Computed values

crystal  space group  functional  atomic volume [Å3/atom]  experimental value
TaVN₂  #38  SevenNet-0 (machine-learned potential)  10  -
ThCr2Si2-type BaZn₂As₂  -  PBE  23  BaZn2As2 (Pnma): volume = 23.19 Å³/atom (diffraction)
Li₄Ga₂AlInO₈  #5  PBE  12  -
rock-salt NbC  #225  PET-OMAD-S (machine-learned potential)  11  volume = 11.16 Å³/atom (diffraction)
Ge2S3Se  P1  r2SCAN+D3(BJ)  24  -
PdSeO3  P21/m  rev-vdW-DF2  15  volume = 15.14 Å³/atom (193 K, diffraction)
CaZnO₂  #166  rigid-ion Morse (force field)  11  -
CaC2-type LaC₂  -  MACE-MPA-0 (machine-learned potential)  17  volume = 16.95 Å³/atom (diffraction)
SnPtS₂Se₂  #10  PET-MAD-S 1.6+D3(BJ) (machine-learned potential)  22  -
MnFe₂Co  #44  MEAM (force field)  12  -
WMoSi₄  #12  PBE  14  -
Zr₃C₂N  #71  PBE  13  -
HgZnTe₂  #115  PBEsol  31  -
La₂FeO₂S₂  #12  PET-OMat-S (machine-learned potential)  19  -
θ-Al₂Cu  #140  PBEsol  15  volume = 14.96 Å³/atom (diffraction)
3C-GaP  -  PBE+D3(BJ)  20  volume = 20.24 Å³/atom (diffraction)
Al  #225  LDA  16  volume = 16.41 Å³/atom (diffraction)
In₂Ga₃AlSbAs₅  #8  PET-OMat-S (machine-learned potential)  27  -
CsCl-type NiAl  -  PBEsol  12  volume = 11.96 Å³/atom (diffraction)
NbGa₃  #69  MACE-MPA-0 (machine-learned potential)  16  NbGa3 (I4/mmm): volume = 15.65 Å³/atom (293 K, diffraction)
Hf₂ZrTiCl₁₂  #162  LDA  24  -
defect chalcopyrite ZnGa2Se4  I-4  PBE  25  -
alpha-TeO₂  -  PBE+D3(BJ)  15  volume = 14.70 Å³/atom (diffraction)
ZrPI  #156  r2SCAN+rVV10  28  -